Calculated properties

Within GW (G0W0@PBE), HfZrO4 (P-4m2) (+3% biaxial strain in the (100) plane) is found to have a theoretical band gap of 5.85 eV.
Within DFT (PBE), BiMnSn (Fmmm, #69) (-2.25% (010) biaxial strain) is found to have a volume of 22.0 Å³ per atom.
CoNiRu (C2/m, #12) (+3% strain along the [010] axis, no transverse cell relaxation) was studied in r2SCAN meta-GGA, where its density of states within about 0.2 eV of the Fermi level equals 1.093 states/eV per atom, its spin polarisation near the Fermi level equals -31.56 % and its largest spin moment on one atom equals 1.997 μB.
AgAl$_{2}$Cu (Cm, #8) was studied in EAM (force field) (remark: doubtful: it relaxed to a cell whose proportions differ from the given one's by over 8%), where its lowest optical phonon at the zone centre (negative if imaginary) equals 93.71 cm⁻¹.
C$_{4}$Nb$_{5}$TiW$_{2}$ (Pm, #6) (ε_[001] = +1.6%, uniaxial) was studied in DFT (PBEsol), where its volume equals 13.3 Å³ per atom.
Hf8N5 (P-4m2) (+3.6% uniaxial strain along [001], other dimensions held) was studied in r2SCAN meta-GGA, where its mean distance to the nearest neighbour equals 2.230 Å, its shortest distance from Hf to its first shell of neighbours equals 2.197 Å and its longest distance from Hf to its first shell of neighbours equals 2.442 Å.
Experiment gives MoSSe (P3m1) a band gap of 1.96 eV (film, 1 layer, 13 K, scanning tunnelling spectroscopy). 3R-MoSSe was studied in RPBE, where its theoretical band gap equals 0.69 eV.
Within PET-OMAD-S+D3(BJ) (machine-learned potential), Al$_{4}$As$_{7}$Ga$_{3}$ (R3m, #160) (R3m-ordered, unlike-pair fraction 43%) is found to have a volume of 22.2 Å³ per atom.